DFT results

| Compound | Space group | Case | lab value | Theory | 589 nm refractive index with excitonic contributions included |
|---|---|---|---|---|---|
| cubic GaH$_{5}$Sr | F$\bar{4}$3m, #216 | on the lattice of BaGaH5 | - | HSE06+BSE | 2.385 |
| trigonal ClF$_{2}$Na$_{3}$ | P$\bar{3}$m1, #164 | - | - | HSE06+BSE | 1.590 |
| LaBiAl2O6 | R3 | +1% biaxial strain in the (0001) plane | - | HSE06+BSE | 2.389 |
| α-lithia | - | - | refractive index 1.644 (at 589.3 nm, 293 K) | G0W0+BSE | 1.715 |
| cubic aluminum nitride | F$\bar{4}$3m, #216 | - | AlN (P63mc): refractive index 2.1 | HSE06+BSE | 2.125 |
| orthorhombic HZO (HfZrO$_{4}$) | Pmn2$_{1}$, #31 | +1.5% uniaxial strain along [100] | - | HSE06+BSE | 2.418 |
| trigonal BiGaO$_{6}$Se | P312, #149 | - | - | HSE06+BSE | 2.414 |
| orthorhombic GeO$_{8}$Ti$_{3}$ | Pmmm, #47 | - | - | G0W0+BSE | 2.585 |
| Ba3Ta2O8 | R-3m | - | - | HSE06+BSE | 1.965 |
| orthorhombic MgO$_{4}$Sr$_{3}$ | Cmmm, #65 | - | - | HSE06+BSE | 2.067 |
| monoclinic Ga$_{2}$O$_{5}$Sr$_{2}$ | C2/m, #12 | - | - | HSE06+BSE | 1.996 |
| zincblende gallium(III) nitride | - | +2.4% shear strain between [110] and [001] | unstrained GaN (zincblende, F-43m): refractive index 2.5 (at 413 nm) | HSE06+BSE | 2.554 |
| MgS | P42/mnm | - | MgS (Fm-3m): refractive index 2.271 (at 589 nm, 298 K) | G0W0+BSE | 2.029 |
| wurtzite BeSe | P63mc | +4.5% shear strain between [1-100] and [11-20] | - | G0W0+BSE | 2.584 |
| monoclinic HfO$_{4}$Sn | C2/c, #15 | -0.75% biaxial strain in the (100) plane | - | HSE06+BSE | 2.193 |
| YInSiGeO7 | P1 | - | - | HSE06+BSE | 1.873 |
| trigonal GeHfO$_{6}$Sn | P312, #149 | - | - | G0W0+BSE | 2.126 |
| rhombohedral Al$_{2}$InO$_{6}$Y | R$\bar{3}$, #148 | - | - | HSE06+BSE | 1.961 |
| Li2MgBr4 | Cmmm | +0.75% shear strain between [100] and [001] | - | HSE06+BSE | 2.027 |
| GaAl2N3 | I4/mmm | -1.6% biaxial strain in the (001) plane | GaAl2N3 (alloy, P63mc): refractive index 2.211 (film, along c, prism coupling at 632.8 nm) | HSE06+BSE | 2.346 |
| BN | F-43m | - | refractive index 2.1 (zincblende) | HSE06+BSE | 2.139 |
| rhombohedral InO$_{3}$Sc | R32, #155 | on the lattice of InGaO3 | - | HSE06+BSE | 2.067 |
| hexagonal AlCOSc | P6$_{3}$mc, #186 | +0.8% uniaxial strain along [1-100] | - | HSE06+BSE | 3.019 |
| Y2Ge2O7 | C2/m | - | Y2Ge2O7 (P41212): refractive index 1.84 | G0W0+BSE | 1.870 |
| monoclinic calcium hafnate (CaHfO$_{3}$) | C2/m, #12 | - | - | HSE06+BSE | 2.027 |
| Mg5CdZn2O8 | P4/mmm | at 2.5 GPa | - | G0W0+BSE | 1.938 |
| MgIn2HfO6 | R3 | - | - | HSE06+BSE | 2.135 |
| BaZnOS | P63mc | - | - | HSE06+BSE | 2.397 |
| orthorhombic AlBN$_{2}$ | Pmc2$_{1}$, #26 | +1% biaxial strain in the (001) plane, other dimensions held | - | HSE06+BSE | 2.258 |
| corundum-type gallia | - | +4.5% uniaxial strain along [1-100] | Ga2O3 (R-3c): refractive index 2.01 (film, 269 nm, at 633 nm, spectroscopic ellipsometry) | HSE06+BSE | 2.031 |
| tetragonal B$_{2}$GeMgN$_{4}$ | I$\bar{4}$2m, #121 | at 4 GPa | - | HSE06+BSE | 2.306 |
| MgTe | Fm-3m | - | - | HSE06+BSE | 3.462 |